DFT results

| compound | space group | system | method | remark | result | experimental value |
|---|---|---|---|---|---|---|
| Sc3LaS4 | Pm-3m | ε_biax = -1.5% in the (001) plane | r2SCAN | without LO-TO splitting | top zone-centre optical mode 404 cm^-1 | - |
| hR24-WB3 | R-3m | - | r2SCAN+rVV10 | doubtful: it includes the strain energy of another functional's geometry | formation energy per atom -0.30 eV atom⁻¹ | - |
| Sn3Si4C3 | R3m | ε_biax = +2% in the (0001) plane | HISS | doubtful | electronic density of states near the Fermi level (within about 0.2 eV) 0.051 states/eV per atom; elastic strain energy 9.523 meV/atom | - |
| SC16 aluminum arsenide | - | constrained to the GaAs lattice | GFN1-xTB (tight binding) | without LO-TO splitting | top zone-centre optical mode 311 cm^-1 | unstrained AlAs (zinc blende, F-43m): highest zone-centre phonon 363 cm⁻¹ (Raman) |